1. Be₃SnS₂Te₂ (space group P3m1, no. 156), at 6 GPa: PBEsol lowest optical phonon at the zone centre (negative if imaginary) 31.41 cm⁻¹
2. ordered Cs₀.₅Rb₀.₅LiZnO₂ (space group C222, no. 21), +2% uniaxial strain along [001], other dimensions held: r2SCAN+D3(BJ)-ATM static dielectric constant 13
3. TaW₂Mo (space group C2/m, no. 12): r2SCAN+rVV10+SOC density of states within about 0.2 eV of the Fermi level 0.341 states/eV per atom, mean Fermi velocity 7.512 10⁵ m/s
4. rhombohedral perovskite LAO: HISS computed smallest direct gap 6.156 eV; vs experimental value: band gap = 5.6 eV (single crystal, optical measurement)
5. Zr₆Ge₂Al (space group P6̄2m, no. 189): PET-OMAD-S (machine-learned potential) shear modulus (Hill average) 42.82 GPa, Young's modulus (Hill average) 113.4 GPa, elastic constant C11 170.5 GPa, elastic constant C12 83.63 GPa, elastic constant C13 87.28 GPa, elastic constant C33 123.9 GPa
6. LaAu₂ZnAl (space group I4̄m2, no. 119): HSE06 density of states within about 0.2 eV of the Fermi level 0.579 states/eV per atom
7. PbMgSSe (space group R3m, no. 160): r2SCAN volume 23 Å³/atom
8. sodium hydrogen sulfide (space group I4/m, no. 87), +2.4% biaxial strain in the (001) plane: PBEsol static dielectric constant 11
9. BaGa₂Sn₃ (space group P6/mmm, no. 191): optB88-vdW (remark: doubtful) density of states within about 0.2 eV of the Fermi level 0.439 states/eV per atom
10. GaPOSe2S (space group P1): LDA energy of mixing from GaPOS3 and GaPOSe3 in the P1 structure -0.262 meV/atom
11. ordered CaS₀.₂Se₀.₈ (space group Immm, no. 71): HISS computed band gap 3.5 eV
12. PtPdCo₂ (space group Cmmm, no. 65): r2SCAN density of states within about 0.4 eV of the Fermi level 0.856 states/eV per atom, spin polarisation near the Fermi level -66.42 %, highest zone-centre vibration of the computed cell 261.6 cm⁻¹, largest spin moment on one atom 2.166 μB
13. ZrNi₆Al (space group P4/mmm, no. 123): PBEsol bulk modulus 198 GPa
14. SrZrAs₂O₈ (space group C2/m, no. 12): r2SCAN+D3(BJ)-ATM computed band gap 4.2 eV
15. Sr₂MnSnO₆ (space group I4/m, no. 87), -1.2% biaxial strain in the (001) plane: r2SCAN largest spin moment on one atom 2.607 μB, energy relative to the unstrained cell 3.551 meV/atom, mean in-plane stress, positive in tension -3.991 GPa
16. Sr₂MnSO₆ (space group Fm3̄m, no. 225): PBEsol (remark: not the ground state) net magnetic moment 0.5 μB/atom
17. Ca4SbAs (space group P4/mmm): PET-OMat-S (machine-learned potential) shear modulus (Hill average) 22.83 GPa, Young's modulus (Hill average) 56.57 GPa, elastic constant C11 63.96 GPa, elastic constant C12 30.03 GPa, elastic constant C13 14.75 GPa, elastic constant C33 78.21 GPa
18. Pb₂SbBr (space group R3̄m, no. 166): r2SCAN volume 34 Å³/atom
19. Sc₃As₂S (space group P3̄m1, no. 164): TM density of states within about 0.2 eV of the Fermi level 0.296 states/eV per atom
20. Nb4CuAgAl6 (space group C2/m): SOGGA volume 16 Å³/atom
21. ordered In₀.₅Ga₀.₅P₀.₅Sb₀.₅ (space group Pmm2, no. 25), +3% biaxial strain in the (100) plane: r2SCAN lowest optical phonon at the zone centre (negative if imaginary) 63.55 cm⁻¹, mean lattice thermal conductivity at 300 K 16.27 W/(m K), mean lattice thermal conductivity at 300 K with a single isotope of each element 16.51 W/(m K)
22. WRh₂ (space group Immm, no. 71): HISS lowest optical phonon at the zone centre (negative if imaginary) 121.0 cm⁻¹
23. YCu₃Al₂ (space group Cmmm, no. 65): HSE06 density of states within about 0.2 eV of the Fermi level 0.333 states/eV per atom
24. Zr2PtPd (space group Amm2): vdW-DF2 volume 21 Å³/atom